Computed values

trigonal SrBa$_2$As$_2$ [P-3m1, No. 164] by DFT (PBEsol) -> volume 35 Å^3/atom
tetragonal ordered Sn$_{0.3}$Si$_{0.7}$ [I-4m2, No. 119], (001) biaxial strain, ε = -0.5% by SevenNet-0 (machine-learned potential) -> volume 24 Å^3/atom
alpha-quartz SiO$_2$ [P3$_2$21, No. 154] by DFT (r2SCAN) -> volume 13 Å^3/atom [measured: volume 12.58 Å³/atom (298 K, diffraction)]
orthorhombic Ta$_2$AlScO$_8$ [Cmmm, No. 65] by hybrid DFT (HSE06) -> volume 11 Å^3/atom
cubic BiAlBa$_2$O$_6$ [Fm-3m, No. 225] by SevenNet-0 (machine-learned potential) -> volume 14 Å^3/atom
elpasolite YLiCs$_2$Cl$_6$ by DFT (PBEsol) -> volume 28 Å^3/atom [measured: volume 28.82 Å³/atom (diffraction)]
BaSrMg4 [F-43m] by SCAN -> volume 33 Å^3/atom
orthorhombic ordered Ta$_{2.5}$Nb$_{1.5}$Au [Amm2, No. 38] by hybrid DFT (HSE06) -> volume 18 Å^3/atom